compound, space group, system, functional, result, lab value
tetragonal ordered ZrTe0.5Se0.5, "P4mm, tetragonal", -, r2SCAN, "abs. cross section per particle volume (small sphere in water, 400–700 nm) 18 μm²/μm³; abs. cross section per particle volume (small sphere in water, 700–1350 nm) 5.8 μm²/μm³", -
orthorhombic intermetallic Y3MgAu3In2, "Amm2, orthorhombic", -, r2SCAN, hyperbolic spectral bandwidth Δ(ħω) 0.07 eV; mean interband ε″ (800–2500 nm) 29, -
tetragonal calcium cobalt silver germanide (CaCoAgGe), "P4/nmm, tetragonal", -, r2SCAN, modulus of elasticity in shear 21.0 GPa; Young's modulus 56.3 GPa; Poisson ratio 0.34; crystal density 5.97 g cm⁻³; bulk modulus of elasticity 57.4 GPa; universal anisotropy 5.4, -
Ca2Ni3N2, Cmce, -, r2SCAN, Ca 3d projected DOS at the Fermi level (states/eV per Ca atom) 0.15; Ni 3d projected DOS at the Fermi level (states/eV per Ni atom) 0.51; N 2p projected DOS at the Fermi level (states/eV per N atom) 0.28, -
cubic intermetallic CoPt6Cu, "Fm-3m, cubic", -, r2SCAN + SOC, spin magnetization 0.32 T, "CoPt6Cu (alloy, Pm-3m): saturation moment per atom = 0.35 μB (5 K, SQUID magnetization at 5 T)"
MgV4Ir5, P4/mmm, 193Ir Mössbauer spectrum, r2SCAN, mean IS (vs. metallic Ir) 1.18 mm/s, -
RhSF, P21/c, -, r2SCAN, hole effective mass along the b axis 1.6 m0; hole mass parallel to the c-axis 2.2 m0; mh* normal to the bc plane 15 m0, -
cubic barium cerium zirconium oxide (Ba4CeZr3O12), "Im-3m, cubic", -, r2SCAN, distance between the nearest zirconium and oxygen atoms 2.06 Å; distance between the nearest cerium and oxygen atoms 2.20 Å; distance between the nearest barium and oxygen atoms 3.02 Å, -